DFT results

orthorhombic O7 S1 Te2 (#31); DFT (PBE); volume: 15.7 Å³ per atom [lab value: volume = 14.33 Å³/atom (diffraction)]
monoclinic C1 N2 Na2 (#12); r2SCAN meta-GGA; volume: 12.8 Å³ per atom
rhombohedral C5 Sc3 Ti2 (#166); r2SCAN meta-GGA; volume: 11.8 Å³ per atom
tetragonal Br4 Cs2 H2 Si1 (#139); r2SCAN+rVV10; volume: 32.0 Å³ per atom
tetragonal Ge2 Ho1 Nb1 Ru4 (#141); DFT (PBE); volume: 15.6 Å³ per atom
rhombohedral ordered K0.75Na0.25NO3 (#146); r2SCANh; volume: 14.5 Å³ per atom
monoclinic K2 O7 S2 (#15); r2SCAN+rVV10; volume: 14.4 Å³ per atom [lab value: volume = 14.95 Å³/atom (diffraction)]
tetragonal Co1 F6 Na2 (#136); r2SCAN+U; volume: 12.8 Å³ per atom
rhombohedral Cu1 F5 K4 (#166); r2SCAN+rVV10; volume: 18.8 Å³ per atom
monoclinic Mo2 Ni1 O7 (#4); r2SCAN meta-GGA; volume: 11.2 Å³ per atom
monoclinic Au1 C3 Hg1 K1 N3 (#12); DFT (PBEsol); volume: 19.9 Å³ per atom
rhombohedral O3 Sm2 (#148); r2SCAN meta-GGA; volume: 16.9 Å³ per atom [lab value: O3 Sm2 (C2/m): volume = 14.97 Å³/atom (diffraction)]
monoclinic La1 P1 Te1 (#11); r2SCAN meta-GGA; volume: 28.6 Å³ per atom
orthorhombic B6 Co1 Cr1 Sc1 (#51); DFT (PBE); volume: 8.3 Å³ per atom
hexagonal B1 Be1 F1 O2 (#187); r2SCAN meta-GGA; volume: 9.2 Å³ per atom
monoclinic Hf1 Lu1 O6 Sb1 (#13); r2SCANh; volume: 11.6 Å³ per atom
tetragonal H4 Na3 Rh1 (#139); r2SCAN meta-GGA; volume: 11.9 Å³ per atom
KTaSe2 (P63/mmc); r2SCAN meta-GGA; volume: 22.6 Å³ per atom
hexagonal Li2 S1 (#194); r2SCAN meta-GGA; volume: 14.1 Å³ per atom [lab value: Li2 S1 (Fm-3m): volume = 15.62 Å³/atom (diffraction)]
triclinic Cl3 Mo1 (#2); r2SCAN+rVV10; volume: 22.6 Å³ per atom [lab value: Cl3 Mo1 (C2/c): volume = 22.32 Å³/atom (diffraction)]
monoclinic Fe1 O8 S2 Sr1 (#12); r2SCAN+U; volume: 13.4 Å³ per atom
GdCo3B2 (P6/mmm); r2SCAN meta-GGA; volume: 10.8 Å³ per atom [lab value: volume = 11.15 Å³/atom (diffraction)]
monoclinic Be1 Ca1 Mg1 N2 (#14); r2SCAN meta-GGA; volume: 11.8 Å³ per atom
orthorhombic Au1 Ga1 Gd1 (#44); r2SCAN meta-GGA; volume: 21.0 Å³ per atom
orthorhombic Ca3 Pt1 Tl1 (#26); r2SCAN meta-GGA; volume: 28.0 Å³ per atom
rhombohedral CaC6; r2SCAN meta-GGA; volume: 10.3 Å³ per atom
rhombohedral Co2 Fe1 Mn4 (#166); r2SCAN meta-GGA; volume: 12.8 Å³ per atom
monoclinic Cu5 In4 S9 (#5); DFT (PBE); volume: 21.4 Å³ per atom
cubic Cl6 Fe1 Na1 Tl2 (#225); r2SCAN+rVV10; volume: 25.1 Å³ per atom
tetragonal Lu2 O6 U1 (#136); DFT (PBE); volume: 14.5 Å³ per atom
trigonal Br6 Li1 Mn1 Tc1 (#149); r2SCAN+U+rVV10; volume: 25.8 Å³ per atom
monoclinic C2 K2 O5 (#4); r2SCAN meta-GGA; volume: 14.0 Å³ per atom